| formula | symmetry | case | functional | remark | result | lab value |
|---|---|---|---|---|---|---|
| CdMgO₃Zn | P3m1 | +0.75% strain applied along the [1-100] axis | DD-r²SCANH | - | calculated min. direct gap 2.298 eV | - |
| C₂N₂S₂Zn | C2/m | - | HISS | - | calculated min. direct gap 5.190 eV | - |
| Al₃AsGaSb₃ | Amm2 | at 4 GPa | HSE06 | - | calculated min. direct gap 0.664 eV | - |
| ordered Mg₀.₇₅Hg₀.₂₅Te | P-43m | at 2 GPa | RS-DDH+SOC | - | calculated min. direct gap 1.990 eV | - |
| InLiTe₂ | P3m1 | - | HSE06 | - | calculated min. direct gap 1.550 eV | InLiTe2 (tetragonal, I-42d): band gap 1.5 eV (direct) |
| AgAlTe2 | I-42d | -0.8% uniaxial strain along [110] | HLE16 | - | calculated min. direct gap 1.895 eV | unstrained AgAlTe2 (I-42d): band gap 2.35 eV |
| Sb₂Se₂Te | R-3m | - | HSE12s+SOC | - | calculated min. direct gap 0.461 eV | - |
| AsCa₂MgSb | Cmc2₁ | - | HISS+SOC | - | calculated min. direct gap 1.934 eV | - |
| ordered AlP₀.₆Sb₀.₄ | R3m | - | evGW@r²SCAN | - | calculated min. direct gap 1.490 eV | - |
| Al₂GaN₃ | Imm2 | at 20 GPa | PBEsol+D3(BJ) | - | calculated min. direct gap 3.345 eV | Al2GaN3 (alloy, P63mc): band gap 4.87 eV (film, optical transmittance and reflectance) |
| ramsdellite TiO2 | Pnma | +2.4% biaxial strain in the (100) plane, other dimensions held | r²SCAN | - | calculated min. direct gap 2.953 eV | unstrained TiO2 (anatase, I41/amd): smallest direct gap 3.98 eV (experiment quoted from earlier work) |
| AlGa₂NP₂ | I-4m2 | +3% strain along [001], no Poisson relaxation | HSE06 | - | calculated min. direct gap 1.303 eV | - |
| GaAl2As3 | C222 | on the lattice of GaAl2P3 | HSE06 | - | calculated min. direct gap 1.935 eV | - |
| Al₂Ca₂S₂Se₃ | P-3m1 | - | HSEsol | - | calculated min. direct gap 2.033 eV | - |
| Cd3SSeTe | Imm2 | - | revTPSS | - | calculated min. direct gap 0.682 eV | - |
| GePb₂Te₃ | C2/m | lattice parameters set to GeSn₂Te₃ values | optB88-vdW | - | calculated min. direct gap 0.693 eV | - |
| MgPb₇SSe₇ | P3m1 | - | PBEsol | doubtful: the cells may differ in a second way, such as a distortion that only some of them made, so their differences needn't come from the stated change | calculated min. direct gap 1.105 eV | - |
| Cs4H4TeS3 | Cm | - | optB86b-vdW | - | calculated min. direct gap 1.449 eV | - |
| MgS₃Zn₂ | Imm2 | - | HISS | - | calculated min. direct gap 4.250 eV | - |
| PbS₂Zn | Pmn2₁ | - | r²SCAN | - | calculated min. direct gap 2.382 eV | - |
| LiNaO | P4/nmm | - | r²SCAN | - | calculated min. direct gap 3.025 eV | - |
| GeTe₄Zn₂ | I-42m | +0.75% strain applied along the [100] axis | r²SCAN | - | calculated min. direct gap 1.279 eV | - |
| BeTe₂Zn | Pmn2₁ | - | evGW@r²SCAN | - | calculated min. direct gap 2.837 eV | - |
| CaLa2Se4 | Fd-3m | on the lattice of SrLa2Se4 | HSE06 | - | calculated min. direct gap 3.156 eV | - |
| Al₂As₂GaSb | I-4m2 | +2.25% strain applied along the [100] axis | GW (G0W0 from PBEsol) | - | calculated min. direct gap 1.601 eV | - |
| InGaBAlAs4 | Pm | on the lattice of InGaBAlP4 | HSE06 | - | calculated min. direct gap 0.745 eV | - |
| wurtzite GaN | - | -2.4% strain applied along the [1-100] axis | N12-SX | - | calculated min. direct gap 3.399 eV | unstrained GaN (2H, P63mc): band gap 3.4 eV |
| HgK₂Se₄Sn | I-42m | biaxial ε∥ = +3%, (001) plane | HSE06 | - | calculated min. direct gap 2.467 eV; energy relative to the unstrained structure 6.686 meV atom⁻¹; direction-averaged in-plane stress σip (positive for tension) 1.126 GPa | - |
| GaLiSSe | I2₁2₁2₁ | biaxial ε∥ = +1.5%, (001) plane | GW (G0W0 from HSE06) | - | calculated min. direct gap 4.429 eV | - |
| Cu2In4SbPS4 | C222 | - | HSE06 | - | calculated min. direct gap 0.595 eV | - |
| CO₂ | P4₂/mnm | at 6 GPa | HSE06+D3 | doubtful: two programs disagree under rVV10 | calculated min. direct gap 9.263 eV | - |
| LaAgCdSb2 | P3m1 | at 1 GPa | PBEsol | - | calculated min. direct gap 0.624 eV | - |